PBE0@PBE predicts that ferroelectric LiNbO3 [R3c] has a calculated direct band gap of 6.196 eV. In the lab, it shows a smallest direct gap of 4.0 eV (single crystal, 298 K, direct transition).

hybrid DFT (HSE06) gives AgInCl₄ [C2/m, monoclinic] (under biaxial strain of +1.5% in the (100) plane, other dimensions fixed) a calculated direct band gap of 2.709 eV.

GFN1-xTB (tight binding) gives a nanosheet of TiSSe (-1.2% in-plane uniaxial strain perpendicular to the shortest lattice vector) (remark: doubtful: the gap is so narrow that the bands may be crossed or inverted) a calculated direct band gap of 0.067 eV.

hybrid DFT (HSE06) predicts that wurtzite ZnS [P6₃mc, hexagonal] has a calculated direct band gap of 3.538 eV. Experimentally, it has a band gap of 3.91 eV (2H, 2 K, gap at Gamma).

hybrid DFT (HSE06) predicts that CsAgO [I4/mmm, tetragonal] (+1% biaxial strain parallel to (001)) has a calculated direct band gap of 2.674 eV.

hybrid DFT (HSE06) predicts that wurtzite GaN [P63mc] (on the lattice of AlN) has a calculated direct band gap of 4.022 eV. In experiments on unstrained GaN (wurtzite, P63mc), the band gap is 3.44 eV (300 K).

rev-vdW-DF2 predicts that H2SO3 [P1] (on the lattice of H2SeO3) has a calculated direct band gap of 5.367 eV.

DFT (LDA) gives Y2InN3 [P-3m1] a calculated direct band gap of 1.891 eV.

hybrid DFT (HSE06) gives K3Na3Cu6As4 [Cm] a calculated direct band gap of 1.524 eV.

GW (G₀W₀@PBE) predicts that Mg₂TiSiO₆ [R3, rhombohedral] (at 3 GPa) has a calculated direct band gap of 5.833 eV.

DFT (PBE) predicts that Sn₂ZrHfO₆ [P4/mmm, tetragonal] has a calculated direct band gap of 1.788 eV.

DFT (PBE) gives KLaTi₂O₆ [Fm-3m, cubic] a calculated direct band gap of 1.771 eV.

hybrid DFT (HSE06) gives a nanosheet of WSe₂ a calculated direct band gap of 2.183 eV.

DFT (PBE) gives HfGeSi₂O₈ [Pmm2, orthorhombic] a calculated direct band gap of 3.217 eV.

hybrid DFT (HSE06) gives ZnLa₂TiO₆ [R-3, rhombohedral] a calculated direct band gap of 4.802 eV. As measured, ZnLa2TiO6 (P21/c) has a band gap of 3.9 eV (powder, diffuse reflectance).

HSE06@PBE gives Pb₃STe₂ [I4/mmm, tetragonal] (+2.4% [001] uniaxial strain) a calculated direct band gap of 0.400 eV.

DFT (r2SCAN) gives ordered Mg₀.₂₅Zn₀.₇₅O [P3m1, trigonal] (+2% biaxial strain parallel to (0001)) a calculated direct band gap of 1.677 eV. In the lab, Mg0.25Zn0.75O (alloy, wurtzite, P63mc) shows a band gap of 3.8 eV (film, 300 K, optical absorption).

DFT (r2SCAN) gives a nanosheet of Ti₂W₂MoS₁₀ (remark: doubtful: the gap is so narrow that the bands may be crossed or inverted) a calculated direct band gap of 0.193 eV.

rev-vdW-DF2 gives ordered Ge₀.₂₅Si₀.₇₅O₂ [P2/m, monoclinic] (uniaxial [100] strain of -3.6%, laterally clamped) a calculated direct band gap of 4.261 eV.

PBE0@PBE gives Ba₄Zr₃SnO₁₂ [P4/mmm, tetragonal] (+1% biaxial strain parallel to (001)) a calculated direct band gap of 5.371 eV.

hybrid DFT (HSE06) predicts that ordered Al₀.₂₅Ga₀.₇₅N [P-43m, cubic] has a calculated direct band gap of 3.550 eV. When Al0.25Ga0.75N (alloy, P63mc) is measured, the band gap is 3.95 eV (film, 106 nm, 300 K, spectroscopic ellipsometry).

HSE06@PBE gives ZB GaAs a calculated direct band gap of 1.230 eV. Measurements on GaAs (F-43m) find a band gap of 1.42 eV (zincblende, 298 K).

MS2 predicts that TiO₂ [P6₄22, hexagonal] (under biaxial strain of -3% in the (0001) plane, other dimensions fixed) has a calculated direct band gap of 4.179 eV. Measurements on unstrained TiO2 (anatase, I41/amd) find a smallest direct gap of 3.5 eV.

revPBE+D3(BJ) predicts that chalcopyrite LiInTe₂ (+1.5% biaxial strain parallel to (001)) has a calculated direct band gap of 1.450 eV. In experiments on unstrained LiInTe2 (tetragonal, I-42d), the band gap is 1.5 eV (direct).

DFT (PBE) predicts that AgCuCl₂ [P3m1, trigonal] (+2.4% biaxial strain parallel to (0001)) has a calculated direct band gap of 0.341 eV.

DFT (PBE) gives SiSe₂ [C2, monoclinic] a calculated direct band gap of 1.598 eV.

PBE+D3 gives Mg2CdZnO4 [P4/mmm] (+1% biaxial strain in the (110) plane) a calculated direct band gap of 2.184 eV.

r2SCANh predicts that KAgAlF₅ [Pmmm, orthorhombic] (sheared by +1.12% between the [001] and [100] axes) has a calculated direct band gap of 4.892 eV.

DFT (PBE) predicts that GeSn₂N₄ [P2₁/m, monoclinic] has a calculated direct band gap of 0.369 eV.

HSE03 gives a nanosheet of W₂MoS₆ a calculated direct band gap of 2.284 eV.

HSE06@PBE predicts that MgHgSeTe [R3m, rhombohedral] (uniaxial [1-100] strain of -4.5%, laterally clamped) has a calculated direct band gap of 0.921 eV.

PBE+D3 gives GaAl₅Sb₆ [Pmm2, orthorhombic] a calculated direct band gap of 1.142 eV.